DFT results

Co3PtCu4 [P2/m] was studied in EAM (force field) (remark: without LO-TO splitting), where its highest-frequency Γ mode without LO–TO splitting equals 291 cm⁻¹.

Within PBEsol, ZrTaNi2Si4 [P4mm] is found to have a formation enthalpy of -0.7 eV atom⁻¹.

Within TASK, triclinic C4H5BrAtN3 [P-1, No. 2] (remark: doubtful) is found to have a conduction-band effective mass of 7.71 m0.

Within PBEsol, orthorhombic V4Al [Fmmm, No. 69] is found to have a formation enthalpy of -0.1 eV atom⁻¹.

Within M06-SX, orthorhombic K3AuSn4 [Pmmn, No. 59] (P = 2 GPa) is found to have a calculated minimum direct band gap of 0.937 eV.

Within SOGGA, GeSe3 [P21/m] is found to have an average DOS within approximately ±0.2 eV of the Fermi level of 0.079 states/eV per atom.

tetragonal CoCuAl [I4mm, No. 107] (uniaxial strain ∥ [100]: -1.5%) was studied in PBEsol, where its mean atomic volume equals 12 Å³/atom.

Within DD-r2SCANH, PbMn2F6 [P-31m] is found to have a largest local spin magnetic moment μ_spin of 4.673 Bohr magnetons.

Within vdW-DF2, monoclinic Pb4AsSbBr2 [P2/m, No. 10] is found to have a formation enthalpy of -0.5 eV atom⁻¹.

AsTe [Fm-3m] (+1.2% shear strain between [001] and [110]) was studied in LDA, where its calculated band gap equals 0.0 eV.

Within MACE-MPA-0 (machine-learned potential), ScSnIO6 [P312] is found to have a lowest optical-branch frequency at the BZ center (negative for an imaginary mode) of -125.1 cm⁻¹.

Within PBEsol, hexagonal CeAuGe [P6_3mc, No. 186] ((11-20) biaxial strain, ε = -0.8%) is found to have a calculated band gap of 0.0 eV.

Within PBEsol, Hf5As4 [I4/m] is found to have a mean atomic volume of 22 Å³/atom.

Within PBEsol, ReFe2Al [F-43m] is found to have an elastic modulus C12 of 202.3 GPa, an elastic modulus C44 of 142.5 GPa, a largest local spin magnetic moment μ_spin of 1.810 Bohr magnetons and a ν_H of 0.337.

Within r²SCAN, tetragonal Na2InAlSe4 [I-4, No. 82] is found to have a conduction-band effective mass of 0.26 m0.

Within GAM, tetragonal Ag6SnSO8 [I4_1/amd, No. 141] is found to have a mean atomic volume of 17 Å³/atom.

monoclinic Fe2Pt [C2/m, No. 12] was studied in PBEsol, where its total magnetic moment per atom equals 1.9 μB/atom.

Within PBEsol, rhombohedral Sr3Lu4O9 [R3, No. 146] is found to have a hole conductivity effective mass (directional harmonic mean) of 1.205 m0.

Within LDA, SnSeS [P4/mbm] (remark: doubtful: it includes the strain energy of another functional's geometry) is found to have a formation enthalpy of -0.3 eV atom⁻¹.

Within rev-vdW-DF2, trigonal Ta2HfS2Se4 [P3m1, No. 156] is found to have a calculated band gap of 0.0 eV.

Within PET-OMat-S (machine-learned potential), Ba3V2O7 [I4/mmm] is found to have an elastic modulus C44 of 32.90 GPa, a ν_H of 0.287, a speed of sound (longitudinal, polycrystalline) of 5.260 km/s, an aggregate shear-wave velocity V_S of 2.875 km/s and a Debye temperature (elastic) of 390.3 K.

Sc3CrN4 [P2/c] was studied in PBEsol, where its largest local spin magnetic moment μ_spin equals 2.317 Bohr magnetons.

AsSb [P63mc] was studied in RPA@r2SCAN, where its total energy with respect to the C2/m structure equals 252.1 meV per atom.

Within r2SCAN+D3(BJ), demicheleite-(Br) (BiSBr) [Pnma, No. 62] ((010) biaxial strain, ε = +2.4%) (remark: doubtful) is found to have a hole conductivity effective mass (directional harmonic mean) of 1.138 m0.

Within SG4, CsHBr2 [I4/mcm] is found to have an isotropic shear modulus μ (Hill approximation) of 4.38 GPa, a modulus of elasticity (Hill average) of 11.23 GPa, an elastic modulus C11 of 14.03 GPa, an elastic modulus C12 of 7.75 GPa and an elastic modulus C13 of 5.28 GPa.

ZrRhGa [P-6m2] was studied in vdW-DF-cx, where its formation enthalpy equals -0.8 eV atom⁻¹.

Experiment gives DyRu2Si2 (I4/mmm) a = 4.131, c = 9.4 Å (diffraction). tetragonal DyRu2Si2 [I4/mmm, No. 139] was studied in PBEsol, where its cell length a equals 4.135 Å, its c-axis lattice parameter equals 9.512 Å, its density equals 8.592 g/cm3 and its ⟨d_NN⟩ equals 2.516 Å.

Within DD-RSH-CAM, trigonal TlMgSbBr6 [P312, No. 149] (P = 2 GPa) is found to have a calculated band gap of 3.8 eV.

hexagonal ordered In0.25Al0.75S [P6_3mc, No. 186] was studied in rev-vdW-DF2, where its mean atomic volume equals 23 Å³/atom.

rhombohedral ordered AlP0.2As0.8 [R-3m, No. 166] (uniaxial strain ∥ [0001]: +3.6%) was studied in r²SCAN, where its calculated band gap equals 0.0 eV.

Within revTPSS, Fe2MnNi [Fm-3m] is found to have an average DOS within approximately ±0.2 eV of the Fermi level of 1.139 states/eV per atom, a ⟨v_F⟩ of 1.662 10⁵ m/s, a spin polarisation in the vicinity of the Fermi level of -12.25 % and a largest local spin magnetic moment μ_spin of 2.715 Bohr magnetons.

orthorhombic Zr4Ti2WBi [Amm2, No. 38] was studied in MACE-MPA-0 (machine-learned potential), where its isotropic shear modulus μ (Hill approximation) equals 26.49 GPa, its modulus of elasticity (Hill average) equals 73.37 GPa, its ν_H equals 0.385, its speed of sound (longitudinal, polycrystalline) equals 4.084 km/s, its aggregate shear-wave velocity V_S equals 1.767 km/s and its Debye temperature (elastic) equals 215.8 K.